DFT results

Li4Al3GaC4 in #215; r²SCAN+D3(BJ); mean atomic volume 10 Å³/atom
W2Pt4NiSi5 in #6; r2SCAN meta-GGA; mean atomic volume 15 Å³/atom
BiSbCr2O6 in #146; DFT (PBE); mean atomic volume 13 Å³/atom
HfSiO4 in #14; SevenNet-l3i5 (machine-learned potential); mean atomic volume 10 Å³/atom [experiment: HfSiO4 (I41/amd): volume = 10.73 Å³/atom (diffraction)]
GeSi5 in P3m1; PET-OMAD-S (machine-learned potential); mean atomic volume 20 Å³/atom
cuprite-type Ag2O; PBE+U; mean atomic volume 19 Å³/atom [experiment: volume = 17.50 Å³/atom (diffraction)]
MoNi3 in #59; DFT (PBEsol); mean atomic volume 11 Å³/atom [experiment: volume = 11.90 Å³/atom (diffraction)]
Pt2Cu2Te3S in I4/mmm; r2SCAN meta-GGA; mean atomic volume 20 Å³/atom